crystal, space group, system, observed, method, calculated Eg^dir [eV]
Ba3Ti2SnO9, Cmmm, +2% biaxial strain in the (001) plane, -, PBE, 2.288
HCdOBr, P63mc, -, -, PBEsol, 1.544
Al2TeSe, R3m, -, -, HSE06@PBE, 1.949
SnCdTe2, -, sheet, -, r2SCAN, 1.517
KScHf2O6, I-42m, -, -, r2SCANh, 4.601
GaAlN2, P3m1, at 7.5 GPa, -, GW (G₀W₀@PBE), 4.456
AlGa2N3, P3m1, -, "AlGa2N3 (alloy, P63mc): band gap 4.09 eV (film, photoluminescence peak)", GW (G₀W₀@PBE), 3.609
MoWTe4, Cm, under an applied pressure of 3 GPa, -, PBE+D3(BJ), 0.918